Calculated properties

Li2Ca2MgSn2Te6 (R3m)
functional: DFT-r2SCAN
bulk modulus B: 40 GPa

β-GaSe (P63/mmc)
functional: r²SCAN+rVV10
bulk modulus B: 32 GPa
experiment: GaSe (P-6m2): bulk modulus = 34 GPa (give or take 2, by compression)